At the PBEsol level, hexagonal IrRbTe₂ [P6₃/mmc, hexagonal] shows a mean electron effective mass of 0.23 m_e.
According to r2SCAN+SOC, orthorhombic RuIr₃ [Imm2, orthorhombic] (remark: doubtful: it includes the strain energy of another functional's geometry) has an energy of mixing from Ru and Ir in the P63/mmc structure of -57.35 meV/atom.
At the r2SCAN50 level, tetragonal Pb₂MgS₂Se [I4/mmm, tetragonal] (at 4 GPa) shows a calculated band gap of 3.40 eV.
According to HISS, tetragonal ZnIrBa₂N [P4/mmm, tetragonal] (+2% uniaxial strain along [110], other dimensions held) (remark: without LO-TO splitting) has a highest zone-center phonon frequency of 807 cm-1.
At the r2SCAN level, rhombohedral LiAg₃S₂ [R-3m, rhombohedral] (remark: doubtful: it relaxed to a cell whose proportions differ from the given one's by over 8%) shows a hole mass (harmonic mean over directions) of 1.686 m_e, an elastic constant C11 of 27.02 GPa, an elastic constant C12 of 23.26 GPa, an elastic constant C13 of 37.17 GPa and an elastic constant C33 of 63.86 GPa.
At the PBEsol level, monoclinic CO₂ [C2, monoclinic] (-2% biaxial strain in the (001) plane) (remark: without LO-TO splitting) shows a highest zone-center phonon frequency of 1316 cm-1. As measured, CO2 (alpha-CO2 (cubic), Pa-3) has a highest zone-centre phonon of 2344 cm⁻¹ (film, 65 K, infrared transmission spectroscopy).
At the PBEsol level, tetragonal Ba₄GeP [P4/mmm, tetragonal] shows a volume of 38.2 Å³/atom.
According to LAK, cubic InIrZrMg [F-43m, cubic] has a volume of 18.5 Å³/atom.
At the r2SCAN level, tetragonal GaAu₂CaGe [I4mm, tetragonal] (on the lattice of CaRh2GaGe) shows a phonon-limited resistivity at 300 K of 18.9 μΩ cm.
According to r2SCAN, KNa5O2S [Cm] (remark: doubtful) has a hole mass (harmonic mean over directions) of 6.556 m_e.
At the HSE06 level, monoclinic AlZn₃ [C2/m, monoclinic] (-2% biaxial strain in the (010) plane) shows a lowest optical phonon at the zone centre (negative if imaginary) of 78.90 cm⁻¹.
According to HSE06, AgAuIn2 [P-3m1] (remark: without LO-TO splitting) has a highest zone-center phonon frequency of 150 cm-1.